ZrTa2Al2C2 (R-3m) was studied in r²SCAN, where its volume equals 15 Å³ per atom.
Within r²SCAN, IrBe2Al (Fm-3m) is found to have a net magnetic moment of 0.0 μB per atom.
Within r²SCAN, YPd4Cu6Au2(110) (Cm) is found to have a surface energy of 1.5 J/m².
brucite Mg(OH)2 (P-3m1) was studied in r²SCAN, where its shear modulus equals 42 GPa and its Young's modulus equals 99 GPa. When it is measured, the shear modulus is 35.8 GPa (Brillouin elastic constants).
Within r²SCAN, BiSc(BO3)2(10-17) (R-3) is found to have a surface energy of 0.7 J/m².
Within r²SCAN+rVV10, the (001) surface of Ta2V2WMo2As2 (I4/mmm) is found to have a surface energy of 0.4 J/m².
Within r²SCAN+U, Mg13Ni4VO18 (C2) is found to have a density of 4.41 g/cm³ and an energy above competing phases of 34 meV/atom.
Within r²SCAN+rVV10, WMo2Te6 (Pmn21) is found to have a formation energy of -0.2 eV per atom.
K2Na4Sr12O15 (I4/mmm) was studied in HSE, where its calculated least direct gap equals 3.40 eV.
HgMo2Te4 (P-3m1) was studied in HSE, where its calculated band gap equals 1.1 eV.
Within HSEsol, AgBiCu15Ga8Al7Te32 (P-4) is found to have a formation energy of -0.4 eV per atom.
MgScGaTiO6 (P2/m) was studied in r²SCAN, where its density equals 4.10 g/cm³ and its cohesive energy equals 6.08 eV/atom.
Cs2NaTaTe4 (P-1) was studied in r²SCAN+rVV10, where its calculated band gap equals 1.8 eV.
CdSb2O4 (P42/mbc) was studied in r²SCAN, where its calculated band gap equals 3.1 eV.
Within r²SCAN, Ca2SiB2O7 (P-421m) is found to have a net magnetic moment of 0.0 μB per atom.
Pt4Cu(231) (I4/m) was studied in r²SCAN, where its surface energy equals 1.9 J/m².
inverse trirutile V2WO6 was studied in r²SCAN+U, where its bulk modulus equals 226 GPa.
SnNb2S4 (R-3m) was studied in r²SCAN+rVV10, where its formation energy equals -1.1 eV per atom.
Fe4Co3Ir (Im-3m) was studied in r²SCAN, where its shear modulus equals 104 GPa and its Young's modulus equals 267 GPa.
CeTm2Co (Pnma) was studied in r²SCAN, where its volume equals 25 Å³ per atom.
Within r²SCAN+U+rVV10, Ti4Ge7TcF32 (Pm) is found to have a density of 3.69 g/cm³ and an energy above competing phases of 67 meV/atom.
TaW4C5 (Amm2) was studied in r²SCAN, where its density equals 15.28 g/cm³, its energy above competing phases equals 95 meV/atom, its cohesive energy equals 7.97 eV/atom and its states at Fermi level equals 0.29 per eV per atom.
K2HfO3 (Pnma) was studied in r²SCAN, where its net magnetic moment equals 0.0 μB per atom.
Ac2GaN3(010) (C2/c) was studied in r²SCAN, where its surface energy equals 1.0 J/m².
Within r²SCAN, CaNiZn2 (Cmcm) is found to have a bulk modulus of 54 GPa.
CaCdF4 (P-3m1) was studied in HSE, where its calculated band gap equals 5.8 eV.
SmGaO3 (R-3c) was studied in r²SCAN, where its volume equals 11 Å³ per atom.
Re3TcC2 (Pmn21) (rich: C) was studied in r²SCAN, where its surface energy of the lowest termination of the easiest face at the C-rich limit equals 3.66 J/m² and its work function of the lowest termination of the easiest face at the C-rich limit equals 4.94 eV.
Within r²SCAN+rVV10, K2NaAlAs2(010) (Ibam) is found to have a surface energy of 0.3 J/m².
CrC16S7F48 (P1) was studied in G0W0 from r²SCAN, before the exciton, where its calculated band gap by G0W0, before the exciton equals 6.25 eV.
Within G0W0 with spin-orbit coupling, Hg2CdZn2Be3Te8 (P-4) is found to have a calculated band gap of 2.0 eV.
Within HSE, LuZnAsO (P4/nmm) is found to have a volume of 17 Å³ per atom.